Calculated properties

Compound & Symmetry & System & Method & Remark & Highest Γ-point phonon frequency [cm⁻¹] & measured \\
\hline
NbIrCoAl & F-43m & - & GGA-PBEsol & without LO-TO splitting & 300 & - \\
aluminum tin antimonide (Al$_4$SnSb) & P4/mmm & - & GGA-PBEsol & without LO-TO splitting & 278 & - \\
Cu$_2$SiS$_3$ & Cmc2$_1$ & -3% biaxial strain in the (001) plane, other dimensions held & SevenNet-l3i5 (machine-learned potential) & without LO-TO splitting & 550 & - \\
ordered Mg$_{0.25}$Cd$_{0.75}$Se$_{0.25}$Te$_{0.75}$ & Pm & - & MACE-MPA-0 (machine-learned potential) & without LO-TO splitting & 243 & - \\
ruthenium germanide (RuGe) & P6/mmm & - & r²SCAN & without LO-TO splitting & 305 & - \\
lead hafnium tin oxide (Pb$_2$HfSnO$_6$) & Imm2 & on the lattice of Pb2HfTiO6 & r²SCAN & without LO-TO splitting & 889 & - \\
ordered Mg$_{0.25}$Cd$_{0.75}$S & R3m & -3% biaxial strain in the (10-10) plane & HISS & without LO-TO splitting & 390 & - \\
SrPt3Zn2 & P6/mmm & - & GGA-PBEsol & without LO-TO splitting & 259 & - \\
ordered Mg$_{0.2}$Zn$_{0.8}$O & I$\bar{4}$m2 & - & GGA-PBEsol & without LO-TO splitting & 602 & - \\
rhombohedral Cu$_2$CoCa & R3m & - & r²SCAN & without LO-TO splitting & 257 & - \\
SrCaPd2Ga2 & P-3m1 & on the lattice of SrCaAu2Ga2 & MACE-MPA-0 (machine-learned potential) & without LO-TO splitting & 165 & - \\
ordered CdS$_{0.2}$Se$_{0.6}$Te$_{0.2}$ & R3m & - & Stillinger-Weber (force field) & without LO-TO splitting & 351 & - \\
magnesium cadmium palladium silicide (MgCdPd$_3$Si) & R3m & +1.6% uniaxial strain along [1-100], other dimensions held & r²SCAN & without LO-TO splitting & 339 & - \\
B$_2$PAs & P$\bar{4}$m2 & at 16 GPa & DFT-LDA & without LO-TO splitting & 840 & - \\
NiCuIn4 & P4/mmm & at 1.5 GPa & GGA-PBEsol & without LO-TO splitting & 203 & - \\
nine-layer rhombohedral BaRuO$_3$ & - & -1.6% uniaxial strain along [0001] & GGA-PBEsol & without LO-TO splitting & 695 & unstrained BaRuO3 (9-layer polytype, R-3m): highest zone-centre phonon 625 cm⁻¹ (single crystal, 300 K, Raman scattering) \\
ordered Mo$_{0.5}$W$_{1.5}$Ta & P4/mmm & - & EAM (force field) & without LO-TO splitting & 202 & - \\
titanium hafnium niobium carbide (TiHf$_2$NbC$_4$) & Pmm2 & - & GGA-PBEsol & without LO-TO splitting & 692 & - \\
TiTeHI & R3m & - & r2SCAN+D3(BJ) & without LO-TO splitting & 867 & - \\
strontium zirconium lead oxide (SrZrPbO$_5$) & P$\bar{1}$ & on the lattice of CaZrPbO5 & GGA-PBEsol & without LO-TO splitting & 738 & - \\
Be$_3$HgS$_3$Se & R3m & - & BEEF-vdW & without LO-TO splitting & 608 & - \\
Ti-Rh compound Ti$_2$Rh & I4/mmm & -1.2% biaxial strain in the (001) plane & GGA-PBEsol & without LO-TO splitting & 349 & - \\
27R-SiC & R3m & -1.5% uniaxial strain along [1-100] & MEAM (force field) & without LO-TO splitting & 1205 & unstrained SiC (3-layer polytype, F-43m): highest zone-centre phonon 795 cm⁻¹ (Raman) \\
L12 NbRu3 & Pm-3m & - & r²SCAN & without LO-TO splitting & 201 & - \\
HfSeH2 & Pmn21 & +2% uniaxial strain along [100], other dimensions held & r²SCAN & without LO-TO splitting & 1367 & - \\
MgIn2SnAs4 & I-42m & at 0.5 GPa & PBE0+SOC & without LO-TO splitting & 294 & - \\
Sr-Zn-Al compound Sr$_2$Zn$_3$Al & P$\bar{6}$m2 & - & GGA-PBEsol & without LO-TO splitting & 245 & - \\
ScV3Ru4 & P4/mmm & - & GGA-PBEsol & without LO-TO splitting & 321 & - \\
ordered In$_{0.25}$Al$_{0.75}$P$_{0.5}$Sb$_{0.25}$As$_{0.25}$ & Amm2 & at 6 GPa & GGA-PBEsol & without LO-TO splitting & 439 & - \\
Sc-Au-Cu compound Sc$_4$AuCu$_3$ & P4/mmm & - & GGA-PBEsol & without LO-TO splitting & 251 & - \\
CuGa$_3$P$_2$Te$_2$ & P$\bar{4}$m2 & - & r²SCAN & without LO-TO splitting & 348 & - \\
ordered Na$_{0.5}$Rb$_{0.5}$TaS$_2$ & P$\bar{3}$m1 & - & GGA-PBEsol & without LO-TO splitting & 386 & - \\